DFT results

Q: What does PBEsol give for CsCl-type ScPt?
A: The enthalpy of formation is -1.21 eV/atom.
As measured, it has a formation enthalpy of -1.086 eV/atom.

Task: estimate the HSE06 result for Li<sub>2</sub>HgI<sub>4</sub> [P-4m2].
Answer: theoretical min. direct gap 2.73 eV, crystal density 4.13 g/cc and energy above the convex hull of competing phases 23 meV/atom

Q: What does r2SCAN give for TcRhSi<sub>2</sub> [P2<sub>1</sub>]?
A: The enthalpy of formation is -0.66 eV/atom.

Q: What does r2SCAN give for SrCaS<sub>2</sub> [R-3m]?
A: The CBM effective mass is 0.43 m_0.